DFT results

lithium niobate-type zinc metagermanate, biaxial ε_∥ = -1.6%, (112̄0) plane by DFT (LDA) -> calculated smallest valence-to-conduction band gap at the same k-point 1.912 eV
Cu1 K1 Mg1 Se2 [P2/c, no. 13], fixed KMgCuS₂ cell by DD-PBE0 -> calculated smallest valence-to-conduction band gap at the same k-point 3.308 eV
K2AgBr7 [I4/mmm] by DD-RSH-CAM -> calculated smallest valence-to-conduction band gap at the same k-point 1.390 eV
Ba3TiO5 [P-43m] by OFR2 -> calculated smallest valence-to-conduction band gap at the same k-point 2.357 eV
Be1 Cu2 Ge1 S4 [I4̄, no. 82] by evGW@r²SCAN -> calculated smallest valence-to-conduction band gap at the same k-point 2.511 eV, median energy of optical transitions 6.808 eV
trirutile-type magnesium tantalate, -3% uniaxial deformation along [110] by DFT-PBEsol -> calculated smallest valence-to-conduction band gap at the same k-point 3.123 eV [measured: MgTa2O6 (P42/mnm): optical gap = 4.28 eV (at an unstated temperature, from the absorption edge in transmission, on a single crystal)]
C14H24Ge2 [C2/m] by GLLB-SC -> calculated smallest valence-to-conduction band gap at the same k-point 7.054 eV
Hf1 Se6 Sn2, 2D slab, fixed HfSn₂S₆ cell by DFT-PBEsol (remark: doubtful: the gap is so narrow that the bands may be crossed or inverted) -> calculated smallest valence-to-conduction band gap at the same k-point 0.835 eV
zircon-type ScVO4 [I41/amd], -3.6% uniaxial strain along [001], other dimensions held by r²SCANh -> calculated smallest valence-to-conduction band gap at the same k-point 4.092 eV, median energy of optical transitions 8.093 eV [measured: unstrained ScVO4 (I41/amd): optical gap = 3.49 eV (77 K, lowest band of the luminescence excitation spectrum)]
C₇H₅P [Pc, no. 7], at p = 0.5 GPa by HSE06+D3 -> calculated smallest valence-to-conduction band gap at the same k-point 4.036 eV
Sc3GaAl3N7 [R3m], +2% uniaxial strain along [1-100], other dimensions held by DFT-HSE06 -> calculated smallest valence-to-conduction band gap at the same k-point 3.107 eV
Bi1 Ge1 Sc1 Te4, 2D slab, ε_biax = +1.5% in plane by GW (G0W0@PBEsol) (remark: doubtful: the step to a band edge, which was taken from another method's bands, may not hold here) -> calculated smallest valence-to-conduction band gap at the same k-point 1.296 eV
Al2 Ga3 P4 Sb1 [Imm2, no. 44], biaxial ε_∥ = +3%, (001) plane by evGW0@PBEsol -> calculated smallest valence-to-conduction band gap at the same k-point 1.388 eV
LaAsO4 [I41/a] by r²SCANh -> calculated smallest valence-to-conduction band gap at the same k-point 6.097 eV
As2 Ga1 In1 O1 Rb2 [Cm, no. 8], at p = 3 GPa by DFT-HSE06 -> calculated smallest valence-to-conduction band gap at the same k-point 1.942 eV
Pb3 S1 Se2 [P3̄m1, no. 164] by DFT-r2SCAN -> calculated smallest valence-to-conduction band gap at the same k-point 0.678 eV